Calculated properties

According to HSE06, Rb3TcO4 (I-42m) (under uniaxial strain of +1% in the [100] direction) has a calculated energy band gap of 2.3 eV.
According to r2SCAN, Cd2ZnTe3 (P3m1) has a calculated energy band gap of 1.2 eV.
According to GW (G₀W₀@r²SCAN), TlPbBr3 (Pnma) has a calculated energy band gap of 3.5 eV.
Measurements on unstrained BaO (phase not stated) find a band gap of 3.98 eV (2 K, direct, at X). At the DD-PBE0 level, NiAs-type BaO (P63/mmc) (-3% biaxial strain in the (10-10) plane, other dimensions held) shows a calculated energy band gap of 4.2 eV.
According to r2SCAN, BiInSb2Te6 (C2) (Imm2-type order, 42% pairs of dissimilar atoms) has a calculated energy band gap of 0.0 eV.
According to optB88-vdW+U, BiCrI6 (C2) has a calculated energy band gap of 1.0 eV.
In the lab, unstrained UCu2Si2 (I4/mmm) shows a band gap of 0 eV (a metal, no gap). According to HSE06, UCu2Si2 (P4/nmm) (+3% biaxial strain in the (100) plane, other dimensions held) has a calculated energy band gap of 0.0 eV.
When unstrained Cu3PSe4 (Pmn21) is measured, the band gap is 1.35 eV (optical band gap). At the HSE06 level, enargite-type copper selenophosphate (under uniaxial strain of +3% in the [100] direction) (remark: doubtful: the result may owe much to the strain of another method's geometry) shows a calculated energy band gap of 1.1 eV.
At the mBEEF level, Pb4CdS4Te (I4/m) shows a calculated energy band gap of 0.9 eV.
At the GW (G₀W₀@r²SCAN) level, potassium trisulfide (Cmc2_1) (+2.4% [100] uniaxial strain, lateral dimensions fixed) shows a calculated energy band gap of 3.2 eV.
Experimentally, unstrained Mn3P (I-4) has a band gap of 0 eV (a metal, no gap). At the r2SCAN level, Mn3P (I-4) (-1.6% uniaxial strain along [001]) shows a calculated energy band gap of 0.0 eV.
According to EV93, FeCdGe2As4 (I-4) has a calculated energy band gap of 0.0 eV.
In the lab, unstrained SiO2 (phase not stated) shows a band gap of 9.0 eV (300 K). According to HSE06, coesite (SiO2) (C2/c) (-2.4% uniaxial strain along [001], other dimensions held) (remark: doubtful: a label or description may not fit the structure that was computed) has a calculated energy band gap of 7.8 eV.
According to rVV10, C8H14O4 (P1) (under biaxial strain of -0.5% in the (010) plane) (remark: doubtful: the cell may not be fully relaxed) has a calculated energy band gap of 5.0 eV.
According to HSE06, MgCo2O4 (Fd-3m) has a calculated energy band gap of 4.2 eV.
According to r²SCAN+rVV10, Nb2Re2S7Te (Pm) (under uniaxial strain of +1.5% in the [010] direction) has a calculated energy band gap of 0.5 eV.
Experimentally, GaAs0.75Sb0.25 (alloy, F-43m) has a band gap of 1.08 eV (film, 300 K, photoemission). At the rev-vdW-DF2 level, Ga4SbAs3 (Cm) (under uniaxial strain of -1.5% in the [001] direction) shows a calculated energy band gap of 0.0 eV.
According to r²SCAN+SOC, Cu3IrCd8 (Pm-3m) (on the lattice of Cu3IrIn8) has a calculated energy band gap of 0.0 eV.
At the r²SCAN+rVV10 level, NbW4Mo5 (P4/mmm) (+2% uniaxial strain along [001]) shows a calculated energy band gap of 0.0 eV.
According to HSE12s, BaSrFe2O6 (P4/mmm) ([001], [100] shear strain component = +6.75%) has a calculated energy band gap of 0.0 eV.
According to MS2, V5RhGa2 (P-4m2) has a calculated energy band gap of 0.0 eV.
At the HLE17 level, CaPdO3 (P63mc) shows a calculated energy band gap of 1.9 eV.
According to PBEsol, TiTaPt2AlCu3 (Pmm2) (-3% biaxial strain in the (001) plane) has a calculated energy band gap of 0.0 eV.
At the vdW-DF-cx level, Lu3PBi2 (P-3m1) (-2.25% biaxial strain in the (0001) plane, other dimensions held) shows a calculated energy band gap of 0.0 eV.